ordered Ga₀.₅Al₀.₅Se (No. 187)
functional: rVV10
volume: 25.8 Å³/atom

TaTiVN3 (P3)
functional: PET-OMat-S (machine-learned potential)
softest optical mode frequency at q = 0 (negative if unstable): 156.7 cm^-1

ScPt₂ (No. 139)
functional: r²SCAN
ρλ perpendicular to the c-axis: 16.55 10⁻¹⁶ Ω m²
ρλ along the c-axis: 8.369 10⁻¹⁶ Ω m²

LaPd₂Sn (No. 166)
functional: PET-OMat-S (machine-learned potential)
compression modulus: 78 GPa

TiNbC2 (P-6m2)
functional: MACE-MPA-0 (machine-learned potential)
remark: without LO-TO splitting
highest Γ-point phonon frequency: 576 cm^-1

KNaPH (No. 156)
functional: GGA-PBEsol
calculated band gap Eg: 1.11 eV

CuI (C2/m)
functional: rVV10
volume: 30.8 Å³/atom
measured: CuI (F-43m): volume = 27.74 Å³/atom (diffraction)

C49 ZrSi₂
functional: r²SCAN
unit-cell edge length a: 3.690 Å
lattice parameter b: 14.86 Å
c-axis lattice parameter: 3.665 Å
crystallographic density Dx: 4.871 g/cc
average nearest-neighbor distance ⟨dNN⟩: 2.571 Å
measured: a = 3.698, b = 14.761, c = 3.665 Å (X-ray powder diffraction, on the paper's own axes), density = 4.88 g/cm³ (orthorhombic, theoretical density)

Ca8SnGeP2 (I4/mmm), at 1 GPa
functional: HSE
softest optical mode frequency at q = 0 (negative if unstable): 75.80 cm^-1

MgCd2BeTe4 (Pm)
functional: DFT-LDA
remark: doubtful: it includes the strain energy of another functional's geometry
formation energy: -0.41 eV/atom

Ta₃MnRh₄ (No. 139)
functional: r²SCAN
formation energy: -0.48 eV/atom

ordered HgS₀.₅Se₀.₂₅Te₀.₂₅ (No. 121), in the unit cell of Cd₄S₂SeTe
functional: GGA-PBEsol
softest optical mode frequency at q = 0 (negative if unstable): 15.98 cm^-1

La₅In (No. 123)
functional: SevenNet-0 (machine-learned potential)
remark: doubtful: it relaxed to a cell whose proportions differ from the given one's by over 8%
volume: 35.3 Å³/atom

In2GaAl3P6 (P-4m2)
functional: DFT-LDA
directional harmonic mean hole mass ⟨1/mh*⟩⁻¹: 0.257 m_e

YRu₂AsSi (No. 107)
functional: r²SCAN
resistivity ρ at 300 K: 14.2 μΩ·cm

Na2BiInSe4 (P2/m)
functional: GGA-PBEsol
remark: doubtful
relative permittivity εr (electronic contribution, averaged over directions): 9.267
directionally averaged long-wavelength refractive index: 3.044

TiNbAl (Imm2)
functional: HSE
remark: doubtful: it includes the strain energy of another functional's geometry
formation energy: -0.28 eV/atom

ordered Al₀.₅Ga₁.₅S₃ (No. 1)
functional: PBEsol+D3(BJ)
calculated min. direct gap: 1.825 eV

BaCuSn (Imm2), on the lattice of BaAgSn
functional: r²SCAN
DOS near EF (about ±0.2 eV): 0.220 states/eV per atom
ħω_p (directional average): 1.599 eV
direction-averaged ρλ: 87.04 10⁻¹⁶ Ω m²

CaYAg₂Ge₂ (No. 164)
functional: PET-OMat-S (machine-learned potential)
formation energy: -0.53 eV/atom

Ti₃Zn₂Cd (No. 65), in the unit cell of Ti₃Zn₂Ga
functional: MACE-MPA-0 (machine-learned potential)
remark: without LO-TO splitting
highest Γ-point phonon frequency: 265 cm^-1

3R-CuCNS
functional: GGA-PBEsol
volume: 16.6 Å³/atom
measured: CuCNS (Pbca): volume = 16.53 Å³/atom (diffraction)

Ba4AsP11 (P1)
functional: TM
calculated min. direct gap: 1.508 eV

ordered Mg₀.₅Zn₀.₅O (No. 166), +5.4% shear, axes [0001] and [112̄0]
functional: r²SCAN
average nearest-neighbor distance ⟨dNN⟩: 2.072 Å
minimum first-shell coordination distance d_min of Zn: 2.074 Å
longest Zn bond length in the first coordination shell: 2.211 Å

GaSc₂Al₃N₆ (No. 156)
functional: r²SCAN
C13: 85.11 GPa
C33: 575.7 GPa
C44: 151.7 GPa
Hill-averaged Poisson ratio: 0.218
longitudinal sound speed in the polycrystalline material: 9.973 km/s
aggregate shear-wave velocity VS: 5.987 km/s

NaZnIrH₆ (No. 216)
functional: GGA-PBEsol
formation energy: -0.18 eV/atom

CuBiS₂ (No. 62), pressure: 3 GPa
functional: r²SCAN
remark: without LO-TO splitting
highest Γ-point phonon frequency: 343 cm^-1

ordered Ba₁.₅Sr₀.₅AuO₂I (No. 8)
functional: optB88-vdW
volume: 28.1 Å³/atom

YAlWO6 (P312)
functional: r²SCAN
remark: without LO-TO splitting
highest Γ-point phonon frequency: 828 cm^-1

BaScZn₂Ge₂ (No. 164)
functional: r²SCAN
resistivity ρ at 300 K: 84.3 μΩ·cm

Mo₂GaC MAX phase (No. 194), +2% (0001) biaxial strain
functional: TASK
DOS near EF (about ±0.2 eV): 0.509 states/eV per atom

NiCoO₂ (No. 166)
functional: r²SCAN
remark: without LO-TO splitting
highest Γ-point phonon frequency: 754 cm^-1